Calculated properties

Formula, Space group, System, Theory, Remark, Result, lab value
Zr2ReIn, P4/mmm, -, r2SCAN, -, average volume per atom 20.0 Å3/atom, -
cubic CsSrCl3, -, -, r²SCAN+rVV10, -, average volume per atom 35.6 Å3/atom, -
tau-Ni21B6Sb2, -, -, r2SCAN, -, B0 233 GPa, -
wolframite-type NiMoO4, -, (0 1 0) face, r²SCAN+U, -, E_vac − E_VBM 6.82 eV, -
Th2Ni2Pd, P4/mbm, -, r2SCAN, -, E_form -0.57 eV/atom, -
Fe4CoGa, P4/mmm, (103) surface, r2SCAN, -, work function Φ 4.70 eV, -
Ho3ScO6, Ia-3, -, HSE06 under pressure (with r²SCAN+rVV10's cells and pressures), 4f levels left out, dE_g/d ln V of the lowest direct gap (HSE06) -2.87 eV, -
Cu2MgSiS4, Pmn21, -, r²SCAN+rVV10, -, calculated bandgap energy 2.23 eV, "band gap = 3.2 eV (powder, UV/Vis/NIR diffuse reflectance)"
InGaS3, Cmc2_1, (0 1 0) face, r²SCAN+rVV10, -, E_vac − E_VBM 7.06 eV, -
rocksalt ZrC, -, -, the RPA on formation and cohesion (on r²SCAN's orbitals), -, cohesive energy in the random-phase approximation 7.52 eV/atom, cohesive energy = 7.79 eV per atom (NaCl type)
orthorhombic Fe3B, -, (0 1 1) face, r2SCAN, -, work function Φ 4.15 eV, -
PbO, P4/nmm, -, HSE06, -, calculated bandgap energy 2.23 eV, "band gap = 1.9 eV (tetragonal, indirect)"
cubic K2TeBr6, Fm-3m, -, diffusion Monte Carlo on cohesion (with LDA's fixed nodes), -, cohesive energy E_coh from diffusion quantum Monte Carlo 2.49 eV/atom, -
Dy4Mg3Co2, P2/m, (1 0 -1) face, r2SCAN, -, work function Φ 3.37 eV, -
tetragonal LaC2, I4/mmm, -, r2SCAN, -, B0 97 GPa, "bulk modulus = 76.3 GPa (tetragonal CaC2-type, 300 K, synchrotron powder XRD in diamond anvil cell)"
FeAlO3, R-3, -, r²SCAN+U, -, mass per unit volume 4.63 g/cm^3; energy relative to competing phases 38 meV/atom, -
ScAlO3, Pm-3m, -, HSE06, -, calculated lowest direct bandgap 3.84 eV; mass per unit volume 4.26 g/cm^3; energy relative to competing phases 470 meV/atom, "ScAlO3 (perovskite, Pnma): density = 4.28 g/cm³"
HfV2H4, I4_1/a, -, r2SCAN, -, B0 181 GPa, -
SrCaSi, Pnma, -, diffusion Monte Carlo on cohesion (with LDA's fixed nodes), -, cohesive energy E_coh from diffusion quantum Monte Carlo 3.22 eV/atom, -
rocksalt NaF, Fm-3m, -, derived from diffusion Monte Carlo on cohesion (with LDA's fixed nodes) and from the RPA on formation and cohesion (on r²SCAN's orbitals), -, RPA underestimation of the cohesive energy 0.16 eV/atom, -
Li2CdGeSe4, I-4, (1 0 1) face, r2SCAN, may be polar, specific surface energy 0.43 J/m², -
KSi3As3, Pbam, "light: 520, lifetime: 1, gap: HSE06, bands: semilocal, electron mobility: 5100, hole mobility: 4300", "HSE06, with r²SCAN's spin-orbit correction", with an input set by hand, calculated cell absorber Eg 2.02 eV, -
InGeTe3, R-3, -, HSE06, -, calculated lowest direct bandgap 1.28 eV; calculated band-gap energy (incl. SOC) 0.95 eV, -
KSbO3-type Bi3Ru3O11, -, -, r2SCAN, the magnetic order is undecided, maximum on-site magnetic moment 0.71 Bohr magnetons; Js 0.04 T; magnitude of the spin polarisation of the Fermi-level density of states 41 %; FM stabilisation energy against the most favourable competing order -29 meV per magnetic atom, -
HfZrSb, Pnma, -, r2SCAN, -, E_form -0.65 eV/atom, -
RbAuTe, Pmma, -, r²SCAN+rVV10, -, average volume per atom 35.4 Å3/atom, volume = 36.20 Å³/atom (diffraction)
half-Heusler LiCdP, F-43m, -, r2SCAN, -, mass per unit volume 4.42 g/cm^3; energy relative to competing phases -83 meV/atom; cohesive energy per atom 2.58 eV/atom, -
BaSiTe3, P-1, -, r²SCAN+rVV10, -, magnetization M 0.00 Bohr magnetons per atom, -
Cr6Ni16Si7 G phase, -, -, r2SCAN, -, shear modulus G 100 GPa; modulus of elasticity in tension 255 GPa, -
MgCd2ZnTe4, I-4, -, r²SCAN+rVV10, -, magnetization M 0.00 Bohr magnetons per atom, -
Sr4Ti3Nb2O15, R-3m, -, HSE06, -, magnetization M 0.00 Bohr magnetons per atom, -
Sr2MnSi2O7, P-421m, -, r2SCAN, -, magnetization M 0.00 Bohr magnetons per atom, -